We ran HSE on a slab model of the (001) surface of I1 K1 (about 10 Å thick, with Cs for the outermost K) and found that its EA is 0.93 eV.

When a neutral Sc vacancy in In1 O3 Sc1 in P63/mmc (30-atom cell, from the pure elements) is calculated with WC (remark: doubtful: it includes the strain energy of another functional's geometry), the E_form is 14.06 eV.

When In5AsSb4 in I-4m2 is calculated with GGA-PBE, the bulk modulus K is 38 GPa.

When the (100) surface of LaFeSi in P4/nmm (4.0 Å film) is calculated with GGA-PBEsol (remark: doubtful), the vacuum work function is 3.12 eV. In the lab, LaFeSi (P4/nmm) shows a work function of 3.2 eV (powder).

We ran GGA-PBEsol on a neutral S antisite on the Se site in a sheet of S1 Se1 Ti1 (36-atom cell) and found that its vertical distance between the top and bottom atoms is 2.991 Å, its average nearest-neighbor outward relaxation at the defect site is -0.027 Å and its maximum displacement of a host atom from its unrelaxed position is 0.029 Å.

We ran r2SCAN+D3(BJ) on a neutral F interstitial defect in 1T-TiSe2 (27-atom cell) and found that its maximum displacement of a host atom from its unrelaxed position is 0.588 Å.

When Zr2MoWTe16 in I422 is calculated with GGA-PBE, the atomic volume is 31.3 A^3/atom.

We ran r2SCAN+rVV10 on an atomically thin sheet of Cl3 Mn1 in P3212 (1 layer) (remark: not the ground state) and found that its ionization energy is 7.11 eV.

When an atomically thin sheet of Bi2 In1 Sb1 Te6 in Pm (2 layers) is calculated with r2SCAN+rVV10 (remark: doubtful), the ionization energy is 5.12 eV.

When the (11-20) surface of GaVC2 in P3m1 (6.7 Å film) is calculated with GGA-PBEsol, the surface energy γ is 1.26 J/m^2.

We ran HSE on a neutral Ge vacancy (site 4 of 6) in Ge6 Si1 Sn5 in P3m1 (36-atom cell) (remark: doubtful: the moment doesn't fit the electron count, so bands are partly filled on this k-mesh) and found that its computed energy gap between occupied and unoccupied states is 0.000 eV, its total magnetic moment per cell is 0.980 μ_B and its maximum atom-resolved spin moment is 0.108 μ_B.

We ran GGA-PBEsol on Ge2 S6 Sn1 in C2 (remark: doubtful) and found that its hole effective mass mh* harmonically averaged over directions is 1.369 m_0.